| Crystal | Symmetry | System | Theory | Remark | Result | experiment |
|---|---|---|---|---|---|---|
| trigonal CaSbAsO6 | P312, no. 149 | neutral oxygen vacancy, 27-atom supercell, referenced to the pure elements | PBE | doubtful: it includes the strain energy of another functional's geometry | formation enthalpy 2.87 eV | - |
| tetragonal lithium aluminate (LiAlO2) | P41212, no. 92 | (001) slab, 9.4 Å slab | revPBE+D3(BJ) | - | valence band maximum below the vacuum level 6.23 eV | - |
| PdTa2S6 | - | 2D slab | PBE | - | mean nearest-neighbour distance 2.420 Å; vertical height h between the lowest and highest atoms 3.660 Å; lattice constant a 3.289 Å; length of lattice vector b 18.33 Å; mean bond length at the Ta site for 7-fold coordination 2.516 Å | - |
| m-hafnium oxide (010) | - | 7.8 Å slab | HSE06@PBE | - | computed lowest direct bandgap 3.360 eV | bulk HfO2 (monoclinic, P21/c): smallest direct gap 5.61 eV (powder, 300 K, diffuse reflectance) |
| orthorhombic MgGa2GeN4 | Pmm2, no. 25 | indium on the germanium site, 1 in every 4, with +2% equibiaxial strain parallel to (001) in the ordered crystal's frame | PBEsol | - | substitutional energy 2.08 eV | - |
| tetragonal TaCo2Al | P4/mmm, no. 123 | - | PET-OMat-S (machine-learned potential) | - | polycrystalline shear modulus in the Voigt-Reuss-Hill approximation 80.91 GPa; Young's modulus E in the Hill approximation 212.6 GPa; stiffness matrix element C11 276.5 GPa; stiffness matrix element C12 136.3 GPa; stiffness matrix element C13 152.3 GPa; stiffness matrix element C33 281.1 GPa | - |
| tetragonal LaIrSi3 (100) | I4mm, no. 107 | 4.3 Å slab | PBEsol | - | D(E) averaged from about 0.2 eV below to about 0.2 eV above E_F 0.663 states/eV per atom | - |
| BiSb3Se2Te4 | Cm | neutral Sb-on-Se antisite (6-fold site), 30-atom cell, from the pure elements | PBE+D3(BJ) | - | formation enthalpy 1.37 eV | - |
| cubic MgAg (110) | Pm-3m, no. 221 | 6.9 Å slab | LDA | doubtful | D(E) averaged from about 0.2 eV below to about 0.2 eV above E_F 0.340 states/eV per atom | - |
| cubic ordered Ta0.25Nb0.75 | Fm-3m, no. 225 | - | PBEsol | - | D(E) averaged from about 0.4 eV below to about 0.4 eV above E_F 1.333 states/eV per atom; highest Gamma-point phonon wavenumber of the calculated cell 212.6 1/cm; mixing enthalpy (reference states: Nb and Ta, both in space group Im-3m) 1.014 meV per atom | - |
| sulvanite-type Cu3TaS4 | P-43m | As substituting for S, 25% As | r2SCAN | - | lattice constant a 5.523 Å; average distance from the impurity site to the 4 nearest atoms 2.448 Å; lattice volume change on a per-atom basis 1.504 % | - |
| wurtzite magnesium telluride (11-20) | - | 20.5 Å slab | HSE06 | - | valence band maximum below the vacuum level 6.43 eV | - |
| ScInN2 | P2/m | neutral Sc vacancy (site 2 of 2), 24-atom cell | PBEsol | doubtful: the moment doesn't fit the electron count, so bands are partly filled on this k-mesh | total spin magnetic moment of the cell 2.099 μB; maximum site-projected spin moment 0.170 μB | - |
| cubic cobalt (Co) | Fd-3m, no. 227 | substitutional nickel atom (16-fold site), site fraction 1/24 | PBEsol | - | substitutional energy 0.32 eV | - |
| monoclinic ordered ScGa0.5Al0.5O3 | Cm, no. 8 | neutral scandium vacancy (6-fold site), 30 atoms/cell | r2SCANh | - | computed widest gap in the density of states around E_F 3.104 eV; computed energy separation between the highest filled and lowest empty states 1.505 eV; total spin magnetic moment of the cell 3 μB; maximum site-projected spin moment 0.783 μB | - |
| Cd2SnO4 | Pbam | - | PBEsol | - | computed lowest direct bandgap 0.485 eV | - |
| rhombohedral LiZn3SbO6 | R-3c, no. 167 | - | PBE | - | computed widest gap in the density of states around E_F 1.631 eV; computed energy separation between the highest filled and lowest empty states 1.631 eV | - |
| monoclinic InGaNSb | Cm, no. 8 | 2D slab, 2-layer stack | LDA | - | D(E) averaged from about 0.2 eV below to about 0.2 eV above E_F 0.258 states/eV per atom | - |
| HfSnPt2S8 | - | 2D slab | HSE06 | - | EA 4.98 eV | - |
| tantalum disilicide (TaSi2) | - | (001) slab, around 9 angstroms thick, outermost tantalum swapped out for hafnium | PBE | - | electron work function 3.66 eV | - |
| Hf3S4Se2 | - | neutral sulfur antisite on the selenium site (site 1 of 2) in a sheet, 27-atom supercell, referenced to the pure elements | PET-MAD-S 1.6 (machine-learned potential) | - | formation enthalpy -0.45 eV | - |
| M'-yttrium tantalate (010) | - | 5.4 Å slab | PBEsol | - | mean nearest-neighbour distance 1.943 Å; film thickness (nucleus to nucleus) 4.521 Å; shortest interatomic distance d_min 1.838 Å | - |
| tetragonal VTiTaC3 | I4mm, no. 107 | - | PET-OMAD-S (machine-learned potential) | without LO-TO splitting | highest optical phonon frequency at Γ 741 1/cm | - |
| γ-magnesium orthosilicate | - | neutral oxygen vacancy, 28 atoms/cell | PBEsol | - | computed widest gap in the density of states around E_F 2.485 eV; computed energy separation between the highest filled and lowest empty states 2.485 eV | undoped Mg2SiO4 (forsterite, Pnma): band gap 8.7 eV (300 K, normal-incidence specular reflectance) |
| tetragonal ordered Mg2Si0.5Ge0.5 (101) | P4/mmm, no. 123 | 3.6 Å slab | PBE | - | γ_surf 0.63 J/m2 | - |
| rhombohedral GeSb2STe3 | R3m, no. 160 | neutral germanium antisite on the tellurium site (next to 6 Sb), 28-atom supercell, referenced to the pure elements | r2SCAN | doubtful: it includes the strain energy of another functional's geometry | formation enthalpy 1.19 eV | - |
| tetragonal ordered Cs0.5Li0.5Br0.5Cl0.5 | P4/nmm, no. 129 | - | PET-OMat-S (machine-learned potential) | - | K_0 15 GPa | - |
| TiTaAl6 | P4/mmm | Si substituting for Al (next to 8 Al, 2 Ta and 2 Ti), 1 in 24 | PBEsol | - | D(E) averaged from about 0.4 eV below to about 0.4 eV above E_F 0.283 states/eV per atom | - |
| defect chalcopyrite cadmium thioaluminate | - | neutral aluminum vacancy (site 1 of 2), 35-atom supercell, referenced to the pure elements | PBE | doubtful: it includes the strain energy of another functional's geometry | formation enthalpy 5.62 eV | - |
| Si2N2O | Cmc21 | P substituting for O, 1 in 6 | MACE-MPA-0 (machine-learned potential) | - | substitutional energy 6.32 eV | - |
| Ti2CN | R-3m | neutral C vacancy, 28-atom cell | PBEsol | - | D(E) averaged from about 0.4 eV below to about 0.4 eV above E_F 0.321 states/eV per atom | - |
| L12 PtAu3 | Pm-3m, no. 221 | - | PBE | - | atomic volume 17.3 A^3/atom | - |